{"formula": "Y3AlO6", "sg": "No. 146", "xc": "GGA-PBEsol", "computed direct band gap [eV]": 4.672}
{"formula": "ordered InTe0.5S0.5", "sg": "No. 69", "case": "+1% biaxial strain in the (001) plane", "xc": "r2SCAN meta-GGA", "computed band gap [eV]": 0.21}
{"formula": "K4LiInF8", "sg": "No. 12", "xc": "GGA-PBE", "E_f [eV/atom]": -2.73}
{"formula": "LaY3N4", "sg": "No. 65", "case": "-1% biaxial strain in the (001) plane", "xc": "GGA-PBEsol", "lattice parameter along the a axis [Å]": 6.957, "b-axis length [Å]": 9.821, "unit-cell edge length c [Å]": 3.523, "calculated density [g cm⁻³]": 6.369, "average nearest-neighbor distance [Å]": 2.435, "distance from nitrogen to the closest atom in its first coordination shell [Å]": 2.405}
{"formula": "LaYSc2O6", "sg": "No. 123", "xc": "HSE06 hybrid DFT", "computed band gap [eV]": 3.95}
{"formula": "mercury telluride (HgTe)", "sg": "No. 154", "case": "+0.5% biaxial strain in the (0001) plane", "xc": "SevenNet-0 (machine-learned potential)", "volume [Å^3/atom]": 33.3, "measured": "unstrained HgTe (F-43m): volume = 33.85 Å³/atom (diffraction)"}
{"formula": "fluorite CdF2", "sg": "Fm-3m", "case": "+1.6% biaxial strain in the (111) plane", "xc": "GW (G₀W₀@LDA)", "computed band gap [eV]": 5.56, "measured": "unstrained CdF2 (Fm-3m): band gap = 8.0 eV (approximate value)"}
{"formula": "TaSbV2O10", "sg": "No. 75", "case": "-0.8% biaxial strain in the (001) plane", "xc": "GGA-PBEsol", "strain perpendicular to the (001) plane [%]": 0.139}
{"formula": "ordered YMg1.5Cd2.5", "sg": "No. 38", "xc": "GGA-PBEsol", "electronic density of states near the Fermi level (within about 0.2 eV) [states/eV per atom]": 0.539}
{"formula": "Sn2PbSi", "sg": "No. 115", "xc": "LAK", "electronic density of states near the Fermi level (within about 0.2 eV) [states/eV per atom]": 0.083}
{"formula": "Hf3Sb2S3", "sg": "P-62m", "xc": "GGA-PBE", "remark": "doubtful: it includes the strain energy of another functional's geometry", "E_f [eV/atom]": -0.96}
{"formula": "CdMnGeO5", "sg": "No. 15", "xc": "r2SCAN meta-GGA", "net magnetic moment μ [μ_B/atom]": 0.38}
{"formula": "NbReS2Se2", "sg": "No. 187", "xc": "r2SCAN+D3(BJ)", "volume [Å^3/atom]": 19.9}
{"formula": "titanium orthosilicate (TiSiO4)", "sg": "No. 5", "xc": "PBE+U", "remark": "doubtful", "effective mass of electrons [m_e]": 8.49}
{"formula": "Ta5NbC3", "sg": "No. 8", "case": "-3% biaxial strain in the (100) plane", "xc": "optB88-vdW", "electronic density of states near the Fermi level (within about 0.2 eV) [states/eV per atom]": 0.268}
{"formula": "Zn2InGaO5", "sg": "No. 194", "case": "+1.5% biaxial strain in the (0001) plane", "xc": "PET-OMat-S (machine-learned potential)", "strain energy per atom [meV atom⁻¹]": 3.913, "mean biaxial stress (tension positive) [GPa]": 3.312}
{"formula": "Sn2ZrTiO6", "sg": "No. 38", "xc": "SCAN", "remark": "doubtful: it includes the strain energy of another functional's geometry", "E_f [eV/atom]": -2.58}
{"formula": "AuGa3", "sg": "No. 223", "xc": "r2SCAN meta-GGA", "volume [Å^3/atom]": 17.7}
{"formula": "BP", "sg": "R-3m", "xc": "PBE+D3(BJ)", "directionally averaged hole effective mass (harmonic mean) [m_e]": 0.269}
{"formula": "matlockite-type BaFCl", "sg": "No. 129", "xc": "GGA-PBE", "remark": "without LO-TO splitting", "ω_max(Γ) [cm⁻¹]": 269}
{"formula": "ordered Zr0.2Ti0.8N", "sg": "No. 87", "case": "-4.5% uniaxial strain along [100]", "xc": "GFN1-xTB (tight binding)", "volume [Å^3/atom]": 9.2}
{"formula": "Cd4S2SeTe", "sg": "No. 65", "xc": "GGA-PBEsol", "calculated density [g cm⁻³]": 6.758, "average nearest-neighbor distance [Å]": 2.778, "lattice parameter along the a axis [Å]": 7.971, "b-axis length [Å]": 11.26, "unit-cell edge length c [Å]": 3.946, "mean bond length between the Cd site and its 6 nearest neighbours [Å]": 2.808}
{"formula": "ordered InSe0.75S0.25", "sg": "No. 187", "xc": "HSE06 hybrid DFT", "remark": "doubtful: it includes the strain energy of another functional's geometry", "configurational energy (P3m1 ordering taken as zero) [meV atom⁻¹]": 0.038}
{"formula": "BaAl2PbO6", "sg": "No. 123", "xc": "GGA-PBEsol", "calculated density [g cm⁻³]": 7.333, "average nearest-neighbor distance [Å]": 2.049, "lattice parameter along the a axis [Å]": 3.859, "unit-cell edge length c [Å]": 7.518, "mean bond length between the Pb site and its 12 nearest neighbours [Å]": 2.642}
{"formula": "calcium pyroniobate (Ca2Nb2O7)", "sg": "No. 227", "xc": "r2SCAN meta-GGA", "computed band gap [eV]": 1.96, "measured": "Ca2Nb2O7 (phase not stated): band gap = 4.3 eV (powder)"}
{"formula": "wurtzite zinc telluride", "sg": "No. 186", "case": "+3% biaxial strain in the (0001) plane, other dimensions held", "xc": "GGA-PBEsol", "strain energy per atom [meV atom⁻¹]": 17.05, "mean biaxial stress (tension positive) [GPa]": 3.162}
{"formula": "Sc3AlN4", "sg": "Pm", "case": "-3% biaxial strain in the (010) plane", "xc": "SevenNet-l3i5 (machine-learned potential)", "remark": "doubtful", "strain energy per atom [meV atom⁻¹]": 9.845, "mean biaxial stress (tension positive) [GPa]": -4.453}
{"formula": "chalcopyrite lithium indium diselenide", "sg": "No. 122", "xc": "MACE-MPA-0 (machine-learned potential)", "volume [Å^3/atom]": 26.9}
{"formula": "BaMgCd2O4", "sg": "P4/mmm", "xc": "GGA-PBE", "calculated density [g cm⁻³]": 5.849, "average nearest-neighbor distance [Å]": 2.320, "lattice parameter along the a axis [Å]": 4.348, "unit-cell edge length c [Å]": 6.764, "mean bond length between the Mg site and its 8 nearest neighbours [Å]": 2.637}
{"formula": "Mg3CdGe4O8", "sg": "Pm", "xc": "SevenNet-0 (machine-learned potential)", "remark": "without LO-TO splitting", "ω_max(Γ) [cm⁻¹]": 665}
{"formula": "lithium aluminate (LiAlO2)", "sg": "No. 156", "xc": "GGA-PBEsol", "E_f [eV/atom]": -2.52, "measured": "LiAlO2 (phase not stated): formation enthalpy = -1188.7 kJ/mol (298 K)"}
{"formula": "ordered Cs0.5Na0.5Cl", "sg": "No. 63", "xc": "GGA-PBEsol", "transverse sound velocity v_t of the polycrystalline aggregate [km/s]": 1.764, "Debye temperature from elastic constants [K]": 188.5}